Simulation summary

B-tantalum pentoxide (space group No. 15), at 6 GPa by r2SCAN+rVV10+SOC -> theoretical band gap 3.79 eV [experiment: Ta2O5 (Amm2) at ambient pressure: band gap = 4.0 eV (powder, diffuse reflectance)]
LiRhSe2 (space group No. 166) by MS0 -> formation energy -0.77 eV/atom